Calculated properties

1. cubic Hf3N4, neutral H in an interstitial position, supercell size: 28 atoms: SCAN computed largest energy gap near the Fermi level 1.264 eV, computed occupied-unoccupied gap 0.000 eV [observed: undoped Hf3N4 (I-43d): band gap = 2.05 eV (soft X-ray absorption and emission spectroscopy)]
2. Au in Im-3m, (311) surface, 6.4 Å film: hybrid DFT (HSE06) density of states within about 0.2 eV of the Fermi energy 0.249 states/eV per atom
3. intermetallic Hf4VGa3 in I4/mcm: DFT (r2SCAN) length of lattice vector a 10.50 angstrom, cell length c 5.225 angstrom, theoretical density 11.24 g/cm3, mean nearest-neighbour (NN) spacing 2.708 angstrom, smallest interatomic separation 2.612 angstrom
4. nickel boride Ni2B in I4/mcm, Be substituting for Ni, 1 out of 16: OFR2 density of states within about 0.4 eV of the Fermi energy 0.586 states/eV per atom
5. intermetallic Li3Ag2Cu in Amm2: hybrid DFT (HSE06) (remark: doubtful: the cell and its end members may not have kept one structure) ΔE_mix vs. Amm2 Ag5Cu and Amm2 Li5Cu -133.6 meV atom⁻¹
6. Ti7C2N5 in C2/m, P substituting for N (site 2 of 3), 10% P-doped: DFT (r2SCAN) density of states within about 0.4 eV of the Fermi energy 0.377 states/eV per atom
7. lanthanum thallium telluride LaTl5Te4 in C2/m, (010)-oriented surface, film thickness 9.2 Å: DFT (r2SCAN) valence band maximum below the vacuum level 4.6 eV
8. Zr4Nb2C3N3 in C2/m, neutral Nb vacancy, 36-atom supercell, referenced to the pure elements: MACE-MPA-0 (machine-learned potential) E_f 3.9 eV
9. tungsten platinum germanide WPt2Ge3 in Pmc21: DFT-LDA density of states within about 0.4 eV of the Fermi energy 0.250 states/eV per atom
10. In4Ga4SSe7 in P1: HISS+SOC computed largest energy gap near the Fermi level 1.733 eV, computed occupied-unoccupied gap 1.733 eV
11. intermetallic Y3Ir2NiAl3 in P-62m, (10-10)-oriented surface, film thickness 17.9 Å: DFT (PBEsol) density of states within about 0.2 eV of the Fermi energy 0.690 states/eV per atom
12. MoSeTe in Imm2, nanosheet, 1 monolayer: r²SCAN+rVV10 electron affinity χ 4.0 eV
13. HfZrCN in I-4m2, (100)-oriented surface, film thickness 6.9 Å: DFT (PBEsol) work function φ 3.0 eV
14. ordered Sc0.75In0.25N in I4/mmm: PET-OMAD-S (machine-learned potential) volume per atom 12 Å3/atom
15. iron oxide Fe5O8 in C2/m, (110)-oriented surface, film thickness 14.3 Å: DFT (r2SCAN) surface energy per unit area 0.9 J m⁻²
16. lithium magnesium cobalt fluoride Li2MgCoF6 in R3: CAM-B3LYP stiffness matrix element C44 40.55 GPa, max. atomic spin moment m_s 2.726 μ_B, Voigt-Reuss-Hill Poisson ratio ν_VRH 0.282, polycrystalline longitudinal elastic wave velocity v_l 6.312 km s⁻¹, aggregate shear-wave velocity V_S 3.479 km s⁻¹, Θ_D (elastic) 534.3 K